r²SCAN run on cubic RaReO3 in Pm-3m, cubic finished: E_form = -2.19 eV per atom
HSE06 run on triclinic K3SrTlSn3 in P-1, triclinic finished: computed minimum direct band gap = 0.93 eV
PBEsol+DMFT at 600 K with a fixed double counting, paramagnetic run on orthorhombic VCo5Ni2 in Pmmm, orthorhombic, double counting: fixed, kelvin: 600 finished: paramagnetic DMFT band gap = 0.0 eV, mass enhancement m*/m from DFT+DMFT = 2.0, γ_DMFT per f.u. = 97.9 mJ/(mol K²), largest long-time local moment (z component, paramagnetic DMFT) = 0.8 Bohr magnetons, maximum instantaneous local moment along a single axis (DMFT) = 1.89 Bohr magnetons
r²SCAN run on cubic MgMnH3 in Pm-3m, cubic finished: E_form = -0.07 eV per atom
r²SCAN run on CsAsTeO6 in P312 finished: theoretical density = 4.75 g/cm^3, E_compound − E_competing phases = -40 meV atom⁻¹, cohesive energy E_c = 3.94 eV per atom
r²SCAN run on orthorhombic K2PdP2 in Cmcm, orthorhombic finished: modulus of elasticity in shear = 14 GPa, modulus of elasticity = 34 GPa
HSE06 run on KSrTaO4 in P1 finished: total magnetic moment per atom = 0.00 Bohr magnetons per atom
r²SCAN run on orthorhombic Sr2LaTa3O11 in Immm, orthorhombic finished: theoretical density = 7.04 g/cm^3, E_compound − E_competing phases = 23 meV atom⁻¹, cohesive energy E_c = 7.06 eV per atom
HSEsol run on Cs2CuSbBr6 in Amm2 finished: cell volume per atom = 34.0 Å³ per atom
HSE06 run on cubic MgH2 in Pa-3, cubic finished: computed minimum direct band gap = 4.33 eV, theoretical density = 1.59 g/cm^3, E_compound − E_competing phases = 32 meV atom⁻¹ [measured: MgH2 (P42/mnm): density 1.45 g/cm³]
GGA-PBE run on tetragonal TiGeSb in P4/nmm, tetragonal finished: B_0 = 99 GPa
r2SCAN+U run on Na3Fe3TiO8 in P2/m finished: E_form = -2.09 eV per atom
r²SCAN run on tetragonal LaY2Ge6 in P42/nmc, tetragonal finished: E_form = -0.67 eV per atom
G0W0@r2SCAN run on monoclinic Nb2Br7F3 in C2, monoclinic, start: r²SCAN finished: smallest direct energy gap from single-shot GW with r²SCAN orbitals and eigenvalues = 3.68 eV, difference between the direct and fundamental band gaps (G0W0 from r2SCAN) = 0.02 eV
GGA-PBE run on SrCdSiS4 in Ama2 finished: E_form = -1.14 eV per atom
r²SCAN run on MnPdF5 in P-1 finished: cell volume per atom = 12.7 Å³ per atom
r2SCAN+U run on monoclinic BiMnO3 in C2/c, monoclinic finished: stabilisation energy of spiral magnetic order with respect to the lowest-energy collinear order = 0.0 meV per magnetic atom, spin rotation per unit length along the spiral propagation direction = 0 ° per nm, departure from collinearity between the closest mutually rotated neighbouring moments in the spiral = 0.00 °, fractional lowering of the spin-twist energy by competing exchange = 20 %
r2SCAN+rVV10 run on orthorhombic Tl2Cu2SiTe4 in Ibam, orthorhombic finished: E_form = -0.17 eV per atom
PBE0 run on monoclinic Fe2O(PO4) in C2/c, monoclinic finished: total magnetic moment per atom = 0.00 Bohr magnetons per atom
r2SCAN+rVV10 run on monoclinic Ag2BiF7 in C2/c, monoclinic finished: theoretical density = 5.74 g/cm^3, cohesive energy E_c = 3.28 eV per atom
r2SCAN+rVV10 run on monoclinic CaMnF5 in C2/c, monoclinic finished: cell volume per atom = 14.3 Å³ per atom [measured: CaMnF5 (P2/c): volume 14.28 Å³/atom (293 K, diffraction)]
r²SCAN run on Nb3P7 in Cm finished: total magnetic moment per atom = 0.00 Bohr magnetons per atom
rev-vdW-DF2 run on TaSCl in R3m finished: total magnetic moment per atom = 0.00 Bohr magnetons per atom
HSE06 with spin-orbit coupling run on tetragonal Cs2CuAuCl6 in I4/mmm, tetragonal finished: computed energy band gap = 0.88 eV